K2NaOsO6 (space group Fm-3m) | r2SCAN meta-GGA | volume: 14 Å³/atom
CuAlBr4 (space group P-42c) | r2SCAN meta-GGA | volume: 29 Å³/atom; vs lab value: volume 29.04 Å³/atom (293 K, diffraction)
rhombohedral HfTaC (space group R-3m) | rev-vdW-DF2 | volume: 15 Å³/atom
trigonal RbAg3S2 (space group P-3m1) | r2SCAN+rVV10 | theoretical density: 4.88 g/cm³ | energy relative to competing phases: 31 meV per atom | cohesive energy (E_coh): 3.21 eV per atom
orthorhombic Nd3O4Cl (space group Pmma) | HSE06 hybrid DFT (remark: 4f levels left out) | calculated band gap: 2.7 eV
tetragonal Na2BaVSe4 (space group P-42_1c) | r2SCAN meta-GGA | ΔH_f: -1.4 eV per atom
rhombohedral PbFeO3 (space group R3) | r2SCAN meta-GGA | ΔH_f: -1.3 eV per atom
Sc3Te4 (space group R3m) | r2SCAN+rVV10 | ΔH_f: -1.4 eV per atom
orthorhombic Ba2CuO3 (space group Immm) | r2SCAN meta-GGA | magnetic moment: 0.0 μB per atom
monoclinic Zr2Br3Cl (space group Cm) | r2SCAN+rVV10 | theoretical density: 5.06 g/cm³ | energy relative to competing phases: 30 meV per atom | cohesive energy (E_coh): 4.57 eV per atom
trigonal Rb2KAlF6 (space group P-3m1) | HSE06 hybrid DFT | ΔH_f: -3.2 eV per atom
monoclinic MgTiSCl3 (space group Pc) | r2SCAN+U+rVV10 | volume: 22 Å³/atom
cubic MnTe2 (space group Fd-3m) | GGA-PBE | maximum local magnetic moment: 3.16 Bohr magnetons | μ_0M: 0.43 T | magnitude of the spin polarization at the Fermi level: 43 % | energy advantage of parallel spin alignment over the best alternative arrangement: 24 meV per magnetic atom; vs lab value: MnTe2 (pyrite, Pa-3): ordered moment 5 μB (for Mn)
tetragonal RbZn4P3 (space group P4/mmm) | r2SCAN meta-GGA | volume: 21 Å³/atom; vs lab value: volume 20.74 Å³/atom (200 K, diffraction)
orthorhombic MnSnF4 (space group Fdd2) | r2SCAN+U+rVV10 | maximum local magnetic moment: 4.16 Bohr magnetons | μ_0M: 0.00 T | energy advantage of parallel spin alignment over the best alternative arrangement: -6 meV per magnetic atom
tetragonal LiNi2F5 (space group I4_1/amd) | r2SCAN+U | maximum altermagnetic spin splitting: 0.38 eV | average altermagnetic spin splitting: 0.074 eV | energy of the lowest non-altermagnetic order relative to the lowest altermagnetic order: 1.8 meV per magnetic atom